Calculated properties

When In4BrCl3 [Cm] is calculated with DFT-PBE, the orientationally averaged electronic relative permittivity εr,∞ is 5.930 and the directionally averaged long-wavelength refractive index is 2.435.
We ran DFT-PBE on Co4Ti4SbAs3 [P-43m] (remark: doubtful) and found that its orientationally averaged electronic relative permittivity εr,∞ is 19.90 and its directionally averaged long-wavelength refractive index is 4.461.
When cesium magnesium fluoride (CsMgF3) [Pm-3m] is calculated with DFT-PBEsol, the orientationally averaged electronic relative permittivity εr,∞ is 2.511, the directionally averaged long-wavelength refractive index is 1.585 and the refractive index difference ne − no is 0.000.
When Y2LaH6F3 [R-3m] is calculated with DFT-PBEsol, the orientationally averaged electronic relative permittivity εr,∞ is 4.714.
We ran DFT-PBEsol on AlCoLi2O4 [C2/m] (remark: doubtful) and found that its orientationally averaged electronic relative permittivity εr,∞ is 5.130 and its directionally averaged long-wavelength refractive index is 2.265.
We ran DFT-PBE on SnTl2F6 [P-3m1] and found that its orientationally averaged electronic relative permittivity εr,∞ is 2.827, its directionally averaged long-wavelength refractive index is 1.681 and its refractive index difference ne − no is -0.039.
When YLuCl6 [C2] is calculated with PBE+D3(BJ), the orientationally averaged electronic relative permittivity εr,∞ is 2.965.
When AlInCu2O4 [C2/m] is calculated with DFT-PBE (remark: doubtful), the orientationally averaged electronic relative permittivity εr,∞ is 5.385 and the directionally averaged long-wavelength refractive index is 2.321.
We ran DFT-PBEsol on CaCdC2O6 [R-3] and found that its orientationally averaged electronic relative permittivity εr,∞ is 3.080, its directionally averaged long-wavelength refractive index is 1.755 and its refractive index difference ne − no is -0.230.
We ran DFT-PBE on Na3RbH4 [Pm-3m] and found that its orientationally averaged electronic relative permittivity εr,∞ is 3.155, its directionally averaged long-wavelength refractive index is 1.776 and its refractive index difference ne − no is 0.000.
We ran DFT-PBEsol on Na4MoWO8 [F-43m] and found that its orientationally averaged electronic relative permittivity εr,∞ is 2.903, its directionally averaged long-wavelength refractive index is 1.704 and its refractive index difference ne − no is 0.000.
Experiment gives NaBiTi2O6 (alloy, R3c) a refractive index of 2.321 (film, transmission fringes). We ran DFT-PBEsol on sodium bismuth titanate (NaBiTi2O6) [R3] and found that its orientationally averaged electronic relative permittivity εr,∞ is 6.741, its directionally averaged long-wavelength refractive index is 2.596 and its refractive index difference ne − no is -0.210.
We ran DFT-PBEsol on Au2NaK5O2 [I4/mmm] (remark: doubtful) and found that its orientationally averaged electronic relative permittivity εr,∞ is 4.979.
We ran r2SCAN+D3(BJ)-ATM on InGaAl2Sb4 [P-4m2] (remark: doubtful) and found that its orientationally averaged electronic relative permittivity εr,∞ is 12.95.
When B2AsN [Cm] is calculated with DFT (r2SCAN), the orientationally averaged electronic relative permittivity εr,∞ is 7.788 and the directionally averaged long-wavelength refractive index is 2.791.
When NaLiH4N2 [Fdd2] is calculated with DFT (r2SCAN), the orientationally averaged electronic relative permittivity εr,∞ is 2.546 and the directionally averaged long-wavelength refractive index is 1.596.
When BiAgCs2I5Br [I4mm] is calculated with DFT-PBEsol, the orientationally averaged electronic relative permittivity εr,∞ is 7.090 and the directionally averaged long-wavelength refractive index is 2.663.
When GaScO3 [R3c] is calculated with DFT-PBEsol, the orientationally averaged electronic relative permittivity εr,∞ is 4.671, the directionally averaged long-wavelength refractive index is 2.161 and the refractive index difference ne − no is -0.051.
We ran DFT-PBEsol on Zn4Te3Se [P-43m] (remark: doubtful) and found that its orientationally averaged electronic relative permittivity εr,∞ is 8.844 and its directionally averaged long-wavelength refractive index is 2.974.
We ran DFT-PBEsol on TiGe2O6 [C2] and found that its orientationally averaged electronic relative permittivity εr,∞ is 3.263 and its directionally averaged long-wavelength refractive index is 1.806.
We ran PBE+D3(BJ) on Be4TeSe3 [P-43m] and found that its orientationally averaged electronic relative permittivity εr,∞ is 6.471, its directionally averaged long-wavelength refractive index is 2.544 and its refractive index difference ne − no is 0.000.
We ran DFT-PBE on GaIn2AlO6 [R3] and found that its orientationally averaged electronic relative permittivity εr,∞ is 4.497 and its directionally averaged long-wavelength refractive index is 2.121.
We ran DFT-PBEsol on Sr2H3NO6 [P-62m] and found that its orientationally averaged electronic relative permittivity εr,∞ is 2.923, its directionally averaged long-wavelength refractive index is 1.710 and its refractive index difference ne − no is -0.087.
When Sn2SiGeO8 [Imm2] is calculated with DFT-PBEsol, the orientationally averaged electronic relative permittivity εr,∞ is 4.304 and the directionally averaged long-wavelength refractive index is 2.075.
When TiSnF8 [Cmmm] is calculated with PBE+D3(BJ), the orientationally averaged electronic relative permittivity εr,∞ is 2.641 and the directionally averaged long-wavelength refractive index is 1.625.
When InY3O6 [Pc] is calculated with DFT-PBEsol, the orientationally averaged electronic relative permittivity εr,∞ is 4.507 and the directionally averaged long-wavelength refractive index is 2.123.
As measured, Li2CO3 (monoclinic, C2/c) has a refractive index of 1.43 (at 589 nm, lower of two listed values). We ran DFT-PBEsol on Li2CO3 [C2/m] and found that its orientationally averaged electronic relative permittivity εr,∞ is 2.688 and its directionally averaged long-wavelength refractive index is 1.639.
When Rh4ZnMgO8 [F-43m] is calculated with DFT-PBE (remark: doubtful), the orientationally averaged electronic relative permittivity εr,∞ is 8.097 and the directionally averaged long-wavelength refractive index is 2.845.
When Zn4Se2TeS [I-42m] is calculated with DFT-PBEsol (remark: doubtful), the orientationally averaged electronic relative permittivity εr,∞ is 7.594 and the directionally averaged long-wavelength refractive index is 2.756.
When Na4Rb3KTe4 [P-43m] is calculated with DFT-PBEsol, the orientationally averaged electronic relative permittivity εr,∞ is 3.988, the directionally averaged long-wavelength refractive index is 1.997 and the refractive index difference ne − no is 0.000.
Experiment gives K2PdCl4 (P4/mmm) a refractive index of 1.523 (at 589 nm, along c). When K2PdCl4 [P4/mmm] is calculated with DFT-PBEsol, the orientationally averaged electronic relative permittivity εr,∞ is 2.822 and the directionally averaged long-wavelength refractive index is 1.680.
When Na3Cl2Br [C2/m] is calculated with DFT-PBEsol, the orientationally averaged electronic relative permittivity εr,∞ is 2.690 and the directionally averaged long-wavelength refractive index is 1.640.